BeZnGe2As4 (I-4) (shear strain of +4.5% between the [100] and [001] directions) was studied in PET-MAD-S 1.6+D3(BJ) (machine-learned potential), where its total energy per atom referenced to zero strain equals 7.796 meV atom⁻¹ and its stress in shear equals 2.648 GPa.
Within DFT-PBEsol, In5NP4 (R3m) is found to have a heat of formation of -0.1 eV atom⁻¹.
Within MACE-MPA-0 (machine-learned potential), MgPt2Cd (I4/mmm) is found to have a K0 of 131 GPa.
Within DFT-PBEsol, KRbMgZn2Se4 (Cm) is found to have a static dielectric constant κ of 14.
Within DFT-r2SCAN, AcCuOTe (P4/nmm) (+2% (001) biaxial strain) is found to have a mean atomic volume of 22 Å3/atom.
Within DFT-r2SCAN, hexagonal beryllium nitride (+2.4% (0001) biaxial strain) is found to have a total energy per atom referenced to zero strain of 13.76 meV atom⁻¹ and an average in-plane stress (σxx + σyy)/2 (tensile > 0) of 12.89 GPa.
Sc2NbSiO7 (Cm) was studied in DFT-PBEsol, where its K0 equals 133 GPa.
Within MACE-MPA-0 (machine-learned potential), SrMg2H6 (P4/mmm) (at a pressure of 16 GPa) is found to have a min. optical phonon freq. at Γ (imag. as negative) of -314.2 cm-1.
Within MACE-MPA-0 (machine-learned potential), wurtzite ZnO (P63mc) (+2.4% biaxial strain in the (10-10) plane, other dimensions held) is found to have a total energy per atom referenced to zero strain of 12.10 meV atom⁻¹ and an average in-plane stress (σxx + σyy)/2 (tensile > 0) of 6.148 GPa.
tetragonal scheelite lutetium niobate (+1% biaxial strain in (001), no Poisson relaxation) was studied in HSE12s, where its calculated energy gap equals 5.6 eV.
Within AK13, SbAsV2O8 (P2) is found to have an electron effective mass m* of 1.53 mₑ.
Within DFT-r2SCAN, CoAl4 (I4/mmm) (+1.12% shear strain between [110] and [001]) is found to have an e-ph coupling constant of 0.312 and an electron mean free path at 300 K of 13.55 nm.
V4N3 (I4/mmm) was studied in r²SCAN+SOC, where its mean atomic volume equals 9 Å3/atom.
Zn3PCl2I (Pm) was studied in MACE-MPA-0+D3(BJ) (machine-learned potential), where its mean atomic volume equals 26 Å3/atom.
LiIn2SbS2 (I-4m2) was studied in GAM, where its heat of formation equals -0.5 eV atom⁻¹.
Within DFT-r2SCAN, SrSn2Te3 (P-3m1) (remark: doubtful) is found to have an ε∞ (isotropic average) of 14.82 and a n_avg (long-wavelength limit, mean over directions) of 3.849.
GaAlAsSb (Pmc21) was studied in PET-OMAD-S (machine-learned potential), where its heat of formation equals -0.2 eV atom⁻¹.
Within DFT-PBEsol, BaCu2Al (R-3m) is found to have an in-plane ρλ product of 10.85 10⁻¹⁶ Ω m² and an out-of-plane (c-axis) ρλ product of 32.08 10⁻¹⁶ Ω m².
Within SevenNet-0 (machine-learned potential), Zn3Ga3Si2TaO14 (P321) is found to have a min. optical phonon freq. at Γ (imag. as negative) of -116.0 cm-1.
Fe2Pd4CuPt (Cmmm) was studied in MACE-MPA-0 (machine-learned potential), where its min. optical phonon freq. at Γ (imag. as negative) equals 46.02 cm-1.
Within optB88-vdW, WSi2C3 (P3m1) is found to have a mean atomic volume of 11 Å3/atom.
PtNiS4 (P2/m) was studied in rVV10, where its heat of formation equals -0.4 eV atom⁻¹.
Within vdW-DF2, InAl6P7 (Imm2) is found to have a mean atomic volume of 22 Å3/atom.
Ti4IrAg (P4/mmm) was studied in DFT-HSE06, where its mean atomic volume equals 16 Å3/atom.
Sb2Se2Te (R3m) (under uniaxial strain of +1.2% in the [1-100] direction) was studied in rVV10, where its total energy per atom referenced to zero strain equals 0.762 meV atom⁻¹ and its uniaxial stress (tension positive) equals 0.686 GPa.
Sr6SbAs2Br3 (C2/m) was studied in PET-OMat-S+D3(BJ) (machine-learned potential), where its VRH shear modulus G equals 17.41 GPa, its E_VRH equals 43.15 GPa, its ω_max(Γ) of the simulation cell equals 164.0 cm-1, its ΔE_mix vs. R-3m Sr2SbBr and R-3m Sr2AsBr equals 4.029 meV atom⁻¹, its Poisson's ratio νH in the Hill approximation equals 0.239 and its polycrystalline longitudinal sound velocity equals 3.440 km s⁻¹.
Within DFT (LDA), Cd2Ga2S5 (P-3m1) (remark: without LO-TO splitting) is found to have a top zone-centre optical mode of 444 cm-1.
Within r²SCAN+rVV10, TaTiMn (Imma) is found to have a mean atomic volume of 15 Å3/atom.
Within HSE06+BSE, rock-salt strontium oxide (Fm-3m) (under uniaxial strain of -0.8% in the [111] direction) is found to have a refractive index at 589 nm including excitonic effects of 2.078. Experiment gives unstrained SrO (Fm-3m) a refractive index of 1.871 (at 589 nm).
Within DFT-r2SCAN, KNa2ZnH5 (Immm) (-1.5% biaxial strain in (001), no Poisson relaxation) is found to have a min. optical phonon freq. at Γ (imag. as negative) of 86.32 cm-1, an ε∞ (isotropic average) of 3.836 and a n_avg (long-wavelength limit, mean over directions) of 1.959.
silicon carbide (Pnnm) (at a pressure of 6 GPa) was studied in DFT-PBEsol, where its mean atomic volume equals 11 Å3/atom. Experimentally, SiC (R3m) at ambient pressure has a volume of 10.33 Å³/atom (diffraction).
Sr2AuO2Br (R-3m) was studied in BEEF-vdW (remark: without LO-TO splitting), where its top zone-centre optical mode equals 542 cm-1.